KAgF2 (potassium silver fluoride) [P63/mmc]; r2SCAN+D4 (remark: without LO-TO splitting); highest zone-center phonon frequency: 355 cm⁻¹
CaZn3O4 (calcium zinc oxide) [Amm2]; DFT-r2SCAN; density: 4.547 g/cm³; mean distance to the nearest neighbour: 1.985 Å; lattice constant a: 3.382 Å; lattice constant b: 7.854 Å; lattice constant c: 8.256 Å; mean distance from the Ca site to its 4 nearest neighbours: 2.196 Å
ordered In0.75Ga0.25Sb0.25As0.75 [Amm2]; DFT-HSE06 (remark: without LO-TO splitting); highest zone-center phonon frequency: 235 cm⁻¹
intermetallic Au2Sn [I4/mcm]; MS-PBEl (remark: doubtful: it includes the strain energy of another functional's geometry); formation energy: -0.12 eV per atom
silicon carbide [Imm2], under 8 GPa; WC; volume: 11.0 Å³ per atom [experiment: SiC (R3m) at ambient pressure: volume = 10.36 Å³/atom (diffraction)]
intermetallic MoPdNi4 [F-43m]; RPA@PBEsol (remark: doubtful: it includes the strain energy of another functional's geometry); formation energy: -0.05 eV per atom
Ca4TeO3 [Pm-3m]; DFT-HSE06; formation energy: -2.02 eV per atom
Pb2Sn2HgTe5 [Cm]; PET-MAD-S 1.6 (machine-learned potential); bulk modulus: 29 GPa